DFT results

sodium cadmium tin chloride Na2CdSnCl6 (space group #146) by DFT-HSE06 -> theoretical band gap E_g 3.69 eV
SnPAsO6 (space group #149) by DFT-HSE06 -> theoretical band gap E_g 3.92 eV
lithium silver gallium selenide LiAgGa2Se4 (space group #82) by PBEsol+D3(BJ) -> theoretical band gap E_g 1.22 eV [observed: Li0.5Ag0.5GaSe2 (alloy, I-42d): band gap 2.2 eV]
LaZrTaO6 (space group P-31c) by evGW@r2SCAN -> theoretical band gap E_g 7.28 eV
AlB3P4 (space group #8) by M06-SX -> theoretical band gap E_g 1.15 eV
AlNiP (space group P63/mmc) by DFT-r2SCAN -> theoretical band gap E_g 0.00 eV
rutile HfO2 (space group P42/mnm), +2% biaxial strain in the (001) plane by DFT-r2SCAN -> theoretical band gap E_g 4.39 eV [observed: unstrained HfO2 (phase not stated): band gap 5.8 eV (approximate)]
CoIr7 intermetallic (space group #225) by HISS -> theoretical band gap E_g 0.00 eV
rock-salt PbSe (space group Fm-3m), +6.75% shear strain between [110] and [001] by LC-ωPBE -> theoretical band gap E_g 3.70 eV [observed: unstrained PbSe (rocksalt, Fm-3m): band gap 0.26 eV (direct)]
indium gallium arsenide In3Ga5As8 (space group #156), at the lattice parameters of In3Ga5Sb8 by OFR2 -> theoretical band gap E_g 0.00 eV
AgH2N (space group P-421m) by rVV10 -> theoretical band gap E_g 0.00 eV
SrTaPt intermetallic (space group #129) by DFT-PBEsol -> theoretical band gap E_g 0.00 eV
half-Heusler ScAuSn (space group #216), uniaxially strained by -3% along [001], zero transverse strain by HSEsol -> theoretical band gap E_g 0.19 eV
lanthanum aluminum selenide La2Al2Se (space group #166) by DFT-PBEsol -> theoretical band gap E_g 0.00 eV
CdI2-type VI2 (space group P-3m1), +3% uniaxial strain along [1-100] by DD-RSH-CAM -> theoretical band gap E_g 4.89 eV
Ru3Zn intermetallic (space group #123) by DFT (LDA) -> theoretical band gap E_g 0.00 eV
SrCa2PbTe4 (space group P2/m) by DFT-HSE06 -> theoretical band gap E_g 2.70 eV
Cu4Hg2SiGeS8 (space group #6), +0.5% [100] uniaxial strain by DFT-PBEsol -> theoretical band gap E_g 0.29 eV
InGaAl2N4 (space group P-42m), +2.4% biaxial strain in the (110) plane, other dimensions held by MN15 -> theoretical band gap E_g 4.39 eV
MnCoPtNi (space group Pmmm), +0.75% biaxial strain in the (001) plane by DFT-r2SCAN -> theoretical band gap E_g 0.00 eV
Ga5N3P2 (space group #166) by DFT-r2SCAN -> theoretical band gap E_g 0.00 eV
L12 VRh3, -1.5% [111] uniaxial strain by OFR2 -> theoretical band gap E_g 0.00 eV
zinc bromide ZnBr2 (space group #137) by HSE06+D3(BJ) -> theoretical band gap E_g 4.28 eV
KHClI (space group #6) by DD-r2SCANH -> theoretical band gap E_g 6.90 eV
PbGe (space group Cm), at 3 GPa by HISS+SOC -> theoretical band gap E_g 0.00 eV
SiO2 (space group #14), (001) in-plane biaxial strain of -1.6% by DFT-r2SCAN -> theoretical band gap E_g 6.39 eV [observed: unstrained SiO2 (amorphous, fused silica): band gap 8.9 eV]
Lu2C3N6 (space group R-3c) by DFT-PBEsol -> theoretical band gap E_g 3.96 eV
cesium lutetium sulfide CsLuS2 (space group #194) by DFT-HSE06 -> theoretical band gap E_g 3.13 eV
scandium indium nitride Sc2InN3 (space group #164) by DFT-PBEsol -> theoretical band gap E_g 0.97 eV
BiVO4 (space group I41/a), on the lattice of YVO4 by DFT-HSE06 -> theoretical band gap E_g 3.06 eV
Cu2S (space group Cmcm) by DFT-PBEsol -> theoretical band gap E_g 0.00 eV [observed: Cu2S (γ): band gap 1.21 eV (300 K, bulk sample, transmission and reflection)]
Zr3S2Te4 (space group #156) by DFT-HSE06 -> theoretical band gap E_g 0.00 eV